Calculated properties

Compound & Space group & System & Theory & Remark & Result & measured \\
\hline
Sn2SSe3 & - & sheet & HSE06@PBE & - & theoretical lowest direct band-gap energy E$_{dir}$ 1.565 eV & - \\
3C-SiC & F-43m, no. 216 & +1% biaxial strain in the (001) plane & PET-OMat-S (machine-learned potential) & - & V/N 11 Å^3/atom & unstrained SiC (F-43m): volume = 10.35 Å³/atom (diffraction) \\
chalcopyrite AgAlTe$_{2}$ & - & - & rev-vdW-DF2 & - & theoretical VBM–CBM gap 1.2 eV & band gap = 2.27 eV (chalcopyrite, direct) \\
BC2N & P2221 & -1.6% biaxial strain in the (010) plane & DFT (PBEsol) & without LO-TO splitting & highest Γ-point phonon frequency 1273 1/cm & - \\
GaSnN2 & R-3m & at 7.5 GPa & DFT-LDA & - & density of states within about 0.2 eV of the Fermi energy 0.206 states/eV per atom; average electron speed at the Fermi level 8.687 10⁵ m/s & - \\
trigonal GaSbO$_{4}$ & P3$_{1}$21, no. 152 & - & DFT-LDA & - & effective mass of electrons 0.40 m0 & - \\
orthorhombic ordered Zr$_{0.5}$Ti$_{0.5}$GeO$_{4}$ & Immm, no. 71 & - & DFT (PBE) & - & a 5.998 Å; unit-cell parameter b 6.523 Å; c lattice constant 6.644 Å; ρ 5.268 g cm⁻³; avg. NN distance r$_{NN}$ 1.947 Å & - \\
tetragonal Ba$_{3}$Au$_{2}$O$_{6}$ & I4/mmm, no. 139 & - & DFT (PBEsol) & - & lowest ω$_{opt}$(Γ) (< 0 if imaginary) 50.62 1/cm & - \\
tetragonal ordered PbHf$_{0.5}$Zr$_{0.5}$O$_{3}$ & I4/m, no. 87 & - & SevenNet-l3i5 (machine-learned potential) & - & formation energy per atom -2.5 eV atom⁻¹ & - \\
monoclinic CoPtPd$_{2}$Si$_{4}$ & Pm, no. 6 & - & BLYP & - & V/N 15 Å^3/atom & - \\
rhombohedral La$_{2}$TiScO$_{6}$ & R-3, no. 148 & - & DFT (PBE) & doubtful: it includes the strain energy of another functional's geometry & formation energy per atom -3.3 eV atom⁻¹ & - \\
trigonal Hf$_{6}$CO & P312, no. 149 & - & MACE-MPA-0 (machine-learned potential) & without LO-TO splitting & highest Γ-point phonon frequency 451 1/cm & - \\